DFT results

Crystal  Space group  System  Functional  Remark  Theoretical energy gap [eV]  expt.
TiSnS4  Cm  -  HISS  -  1.6  -
Ba₂Au₄ZnGaIn₂  No. 21  -  DFT-HSE06  -  0.0  -
ordered Sn₀.₅Ge₁.₅C  No. 156  at 5 GPa  DFT-HSE06  -  0.0  -
Zr2CN  P63/mmc  -  rSCAN  -  0.0  -
TlInPBi  No. 9  -  DFT-PBEsol  -  0.0  -
SnB₂TiS₆  No. 148  +1% biaxial strain in the (0001) plane  DFT-r2SCAN  -  0.4  -
KLi₂BiS₄  No. 121  -  optB86b-vdW  -  1.1  -
La2Rh4NiPdB2  I4/mmm  -1.5% uniaxial strain along [001]  r2SCAN+rVV10+SOC  -  0.0  -
AuAlSnS4  I-4  on the lattice of AgAlSnS4  HISS  -  2.5  -
IrPtAl2  P4/mmm  -  WC  -  0.0  -
zinc-blende beryllium monosulfide  -  -  r2SCAN+D3(BJ)-ATM  -  3.6  band gap = 5.5 eV
TaRh  No. 51  on the lattice of MoRh  DFT-HSE06  -  0.0  unstrained TaRh (phase not stated): band gap = 0 eV (a metal, no gap)
NaLiBF5  C2/c  -  DSH  -  14.4  -
Ba₂TiPdO₆  No. 225  -  HLE17  -  0.6  -
CaZnGa₆  No. 123  -  vdW-DF3-opt1  -  0.0  -
ZrTa₂C  No. 65  +2% biaxial strain in the (001) plane, other dimensions held  vdW-DF-cx  -  0.0  -
InGa2SbAs4  Pmm2  on the lattice of InGa2AlAs4  AM05  -  0.0  -
InGaAl₄P₆  No. 156  -3% biaxial strain in the (0001) plane, other dimensions held  revPBE0  -  2.1  -
Cs2AuAlH6  Cm  on the lattice of Cs2AuGaH6  DFT-HSE06  doubtful: it relaxed to a cell whose proportions differ from the given one's by over 8%  4.9  -
ordered AlP₀.₂₅As₀.₇₅  No. 25  -1.5% uniaxial strain along [001]  DFT-PBEsol  -  1.2  -
BePb4SSe4  R3m  -  DFT-HSE06  -  1.2  -
Be₂SbN₃  No. 36  on the lattice of Be2PN3  evGW0@r2SCAN  -  4.2  -
AgYGaSn  No. 47  -  DFT-HSE06  -  0.0  -
Sr₃TaN₃  No. 63  -  DFT-HSE06  -  1.7  -
kesterite-type Cu₂ZnGeTe₄  -  -1% uniaxial strain along [100]  DFT-HSE06  -  0.5  -
K₄SiGeP₄  No. 23  -2% uniaxial strain along [001]  MGGAC  -  1.8  -
LaGaOSe₂  No. 39  -  DFT-HSE06  -  2.1  -
Li₃As (trilithium arsenide)  No. 194  -  DFT-HSE06  -  1.2  -
SiF₃  No. 225  -  DFT-HSE06  -  5.6  -
NbB2  Pmmn  -  DFT-PBEsol  -  0.0  NbB2 (P6/mmm): band gap = 0 eV (a metal, no gap)
CsWBr₆ (cesium hexabromotungstate(V))  No. 166  -  DFT-HSE06  -  0.0  -
Cu₂SnTe₃  No. 44  +1.6% biaxial strain in the (001) plane  DFT-PBEsol  -  0.0  -